CuUCl$_6$ (space group C2/m) by r2SCAN+U+rVV10 -> enthalpy of formation -1.61 eV atom⁻¹
Ni$_2$RhZn$_2$ (space group C2/m) by r2SCAN -> enthalpy of formation -0.18 eV atom⁻¹
Rb$_3$HfF$_7$ (space group Cm) by r2SCAN -> enthalpy of formation -3.55 eV atom⁻¹
Ta4Ir5Ga (space group Pmmm) by r2SCAN -> enthalpy of formation -0.61 eV atom⁻¹
Nb$_5$AlSb$_2$ (space group I4/mcm) by r2SCAN -> enthalpy of formation -0.38 eV atom⁻¹
MnCu$_3$Al$_4$ (space group P4/mmm) by r2SCAN -> enthalpy of formation -0.23 eV atom⁻¹
Y$_6$Sb$_2$AsSe$_3$ (space group C2/m) by r2SCAN+rVV10 -> enthalpy of formation -1.81 eV atom⁻¹
Sr$_2$LaAg$_6$ (space group P6/mmm) by r2SCAN -> enthalpy of formation -0.27 eV atom⁻¹
ZnCr2GeO6 (space group R3) by r2SCAN+U -> enthalpy of formation -2.09 eV atom⁻¹
Ba$_2$Sr$_6$Ca$_3$ (space group Immm) by r2SCAN -> enthalpy of formation 0.07 eV atom⁻¹
CaIrSb$_2$ (space group P4/nmm) by r2SCAN -> enthalpy of formation -0.63 eV atom⁻¹
Hf$_3$IrCu$_2$ (space group P$\bar{3}$m1) by r2SCAN -> enthalpy of formation -0.47 eV atom⁻¹
Tc$_2$Cl$_8$F (space group C2/m) by r2SCAN+rVV10 -> enthalpy of formation -1.07 eV atom⁻¹
C$_{27}$H$_{29}$NO$_6$S (space group P1) by r2SCAN+rVV10 -> enthalpy of formation -0.18 eV atom⁻¹
C32H36N2O4S2 (space group P-1) by r2SCAN+rVV10 -> enthalpy of formation -0.16 eV atom⁻¹
MgTiNiCu (space group F$\bar{4}$3m) by r2SCAN -> enthalpy of formation -0.16 eV atom⁻¹
Ca3PdAg (space group P21/c) by r2SCAN -> enthalpy of formation -0.42 eV atom⁻¹
Nb5Ge (space group Cmmm) by r2SCAN -> enthalpy of formation -0.19 eV atom⁻¹
CrTa$_2$Te$_6$ (space group P$\bar{1}$) by r2SCAN+rVV10 -> enthalpy of formation -0.39 eV atom⁻¹
AgNb4P2S20 (space group C2/c) by r2SCAN+rVV10 -> enthalpy of formation -0.68 eV atom⁻¹
BaAm$_2$Si$_2$S$_8$ (space group Cc) by r2SCAN -> enthalpy of formation -1.55 eV atom⁻¹
Ca$_2$MgAg$_5$ (space group I4/mmm) by r2SCAN -> enthalpy of formation -0.18 eV atom⁻¹
NaTl2PuI6 (space group R3) by r2SCAN+rVV10 -> enthalpy of formation -1.12 eV atom⁻¹
V$_6$O$_{11}$ (space group Cmcm) by r2SCAN+U -> enthalpy of formation -2.44 eV atom⁻¹ [lab value: V6O11 (P-1): formation enthalpy = -4099 kJ/mol, or -2.499 eV/atom (powder, 298.15 K, combustion calorimetry)]
Ba$_2$SrSn$_2$Sb$_4$ (space group C2/m) by r2SCAN+rVV10 -> enthalpy of formation -0.80 eV atom⁻¹
Rb$_2$AgCl$_2$F$_2$ (space group I4/mmm) by r2SCAN -> enthalpy of formation -1.94 eV atom⁻¹
BaZnSn (space group P$\bar{6}$m2) by r2SCAN -> enthalpy of formation -0.62 eV atom⁻¹
CeYBr3 (space group C2/m) by r2SCAN+rVV10 -> enthalpy of formation -1.74 eV atom⁻¹
SrSn5Te7 (space group Cmcm) by r2SCAN+rVV10 -> enthalpy of formation -0.51 eV atom⁻¹
Hf$_2$ZrRu$_3$ (space group P4/mmm) by r2SCAN -> enthalpy of formation -0.81 eV atom⁻¹
LiCeZnAs$_2$ (space group P3m1) by r2SCAN -> enthalpy of formation -1.06 eV atom⁻¹
Rb4RhSbBr12 (space group P4/mmm) by r2SCAN+rVV10 -> enthalpy of formation -1.23 eV atom⁻¹